- tetragonal Pt₂Si(001) slab (I4/mmm), outer planes as cut: Pt2/Si/Pt2/Si at depths of 0.0/1.5/3.0/4.5 Å, axes: 4.0 × 4.0 × 6.0 Å: RPBE//rev-vdW-DF2 (remark: not checked against measurements) work function 5.34 eV; vs observed: Pt2Si (I4/mmm): work function = 5.17 eV (photoemission in ultrahigh vacuum)
- clean c-TaN(100) with a distorted structure, C atom (bonded to 3 H and Al) of intact adsorbed AlMe3, surface coverage 0.65 nm⁻²: r2SCAN ΔSCF on r2SCAN+rVV10 geometries (remark: its lab check passed, but had no case like this; the thin slab distorts; the surface is metastable, as it has a lower form; the slab is probably too thin, so it may be 0.4 eV off) BE(C 1s) relative to the Fermi edge with single-line experimental calibration 284.32 eV
- the gas-phase reaction Al(CH3CH2CH2CH2)(CH3)2 → Al(C2H4)(CH3)2 + C2H5: ωB97M(2)//PBE0-D3(BJ) (remark: not checked against measurements) molar enthalpy of reaction at 298 K 322.4 kJ/mol
- clean (0001) facet of Ru, reaction HfCpCl3 → Hf(C5H5)Cl2* + Cl* (HfCpCl3 = trichloro(cyclopentadienyl)hafnium), supercell area of 1.01 nm²: optB88-vdW//r2SCAN+rVV10 (remark: r2SCAN+rVV10 missed its lab check on barriers) ΔETS (vs. separated reactants) -2.28 eV